{"compound": "garnet-type Sr3Cr2Ge3O12", "method": "HSE06", "calculated band gap [eV]": 4.81}
{"compound": "tetragonal AgCd2AlS4", "space_group": "I-42m", "method": "HSE06", "calculated band gap [eV]": 2.47}
{"compound": "cubic baria", "space_group": "F-43m", "expt.": "BaO (rocksalt, Fm-3m): band gap = 4.0 eV", "method": "HSE06", "calculated band gap [eV]": 3.58}
{"compound": "AgTa2S4", "space_group": "P63/mmc", "method": "r²SCAN+rVV10", "calculated band gap [eV]": 0.00}
{"compound": "tetragonal Si24O48(O2)", "space_group": "I-4m2", "method": "r2SCAN", "calculated band gap [eV]": 3.38}
{"compound": "Ni(NO3)2", "space_group": "P-1", "method": "r²SCAN+U+rVV10", "calculated band gap [eV]": 2.78}
{"compound": "Al14As3P11", "space_group": "P3", "method": "DD-r²SCANH with spin-orbit coupling", "calculated band gap [eV]": 2.82}
{"compound": "trigonal PbGa3Te3I2", "space_group": "P3m1", "method": "HSE06", "calculated band gap [eV]": 1.06}
{"compound": "CdZnSeS", "space_group": "P3m1", "expt.": "Cd0.5Zn0.5S0.5Se0.5 (wurtzite, P63mc): band gap = 2.43 eV (film, 300 K, optical transmission)", "method": "HSE06", "calculated band gap [eV]": 2.24}
{"compound": "monoclinic Li3Sb2(PO4)3", "space_group": "P2_1/c", "method": "DD-r²SCANH with spin-orbit coupling", "calculated band gap [eV]": 6.64}
{"compound": "MnCo4Al5", "space_group": "R-3m", "method": "r2SCAN", "calculated band gap [eV]": 0.00}
{"compound": "monoclinic Mg5Tl2In12Si5Sb2As2P20", "space_group": "C2", "method": "G0W0 with spin-orbit coupling", "calculated band gap [eV]": 1.20}
{"compound": "cubic dithallium sulfide", "space_group": "Fd-3m", "expt.": "Tl2S (R-3): band gap = 1.0 eV (approximate)", "method": "r²SCAN+rVV10", "calculated band gap [eV]": 0.54}
{"compound": "Rb2Ba2Ca3H12", "space_group": "R-3", "method": "HSE06", "calculated band gap [eV]": 3.97}
{"compound": "monoclinic Sb15IF48", "space_group": "Cm", "method": "HSE06", "calculated band gap [eV]": 3.99}
{"compound": "NaHoGe2Te4", "space_group": "R-3m", "method": "HSE06", "remark": "4f levels left out", "calculated band gap [eV]": 1.30}